Calculated properties

1. BC8 silicon, under uniaxial strain of +2.4% in the [001] direction: LDA volume per atom 17.9 Å^3/atom; vs measured: unstrained Si (Ia-3): volume = 18.26 Å³/atom (diffraction)
2. CaPt2ZnGa (P4/nmm): r2SCAN-L volume per atom 18.7 Å^3/atom
3. KLa2NbO6 (R3): MACE-MPA-0 (machine-learned potential) volume per atom 16.8 Å^3/atom
4. Se2Te (C2): optB88-vdW volume per atom 28.5 Å^3/atom
5. AsCsNa2 (R-3m): HSE06 volume per atom 34.6 Å^3/atom
6. W3Ru4Ti (I4/mmm): OFR2 volume per atom 14.6 Å^3/atom
7. selenium disulfide (R-3m): rev-vdW-DF2 volume per atom 21.4 Å^3/atom
8. YUO4 (P4/mmm), +2.4% biaxial strain in the (001) plane: MACE-MPA-0 (machine-learned potential) volume per atom 13.4 Å^3/atom
9. NiMo2Si2 (C2/m): PBEsol volume per atom 13.1 Å^3/atom
10. CoLa6Sn2 (P-62m), (0001)-plane biaxial strain: -0.75%: r2SCAN volume per atom 30.6 Å^3/atom
11. platinum ditelluride (P-3m1): PET-OMat-S (machine-learned potential) volume per atom 26.1 Å^3/atom; vs measured: volume = 24.43 Å³/atom (diffraction)
12. Mn3N2Y3Zn2 (R-3m): PBEsol volume per atom 15.9 Å^3/atom
13. As2Ga3N (I-4m2): PET-OMat-S+D3(BJ) (machine-learned potential) volume per atom 18.5 Å^3/atom
14. GaIn5Se6 (Cm), (001)-plane biaxial strain: -1%: rev-vdW-DF2 volume per atom 28.7 Å^3/atom
15. Au2Li7 (P-31m): BEEF-vdW volume per atom 17.2 Å^3/atom
16. Hf4AlC2Te (P-6m2): rMS-RPBEl volume per atom 17.0 Å^3/atom
17. Al4As3In2P3 (P3m1): r2SCAN volume per atom 23.4 Å^3/atom
18. Mo6Ta2W (C2/m), under uniaxial strain of +2% in the [001] direction: MACE-MPA-0 (machine-learned potential) volume per atom 16.4 Å^3/atom
19. C10H6Te2 (P-1): PET-OMat-S+D3(BJ) (machine-learned potential) volume per atom 12.5 Å^3/atom; vs measured: volume = 13.11 Å³/atom (298 K, diffraction)
20. Hf2N4VZr (Pmmm), under 9 GPa pressure: PBEsol volume per atom 10.5 Å^3/atom
21. Bi2O6Pb (P-31m): MACE-MPA-0 (machine-learned potential) volume per atom 16.7 Å^3/atom
22. ordered Ge0.875Si0.125 (P-4m2), under uniaxial strain of +1% in the [100] direction: PBEsol volume per atom 22.7 Å^3/atom
23. Nb3CrAl2B2 (P3m1): HISS volume per atom 14.0 Å^3/atom
24. Ag2CdMg3Ga2S8 (P1), at 8 GPa: r2SCAN volume per atom 20.3 Å^3/atom